Calculated properties

With r²SCAN, we obtain for Cr3Si-type Nb$_{3}$Sb (at 2 GPa) (remark: without LO-TO splitting) a top zone-centre optical mode of 248 cm⁻¹. Experimentally, Nb3Sb (Pm-3n) at ambient pressure has a highest zone-centre phonon of 264.6 cm⁻¹ (single crystal, 33 K, Raman scattering).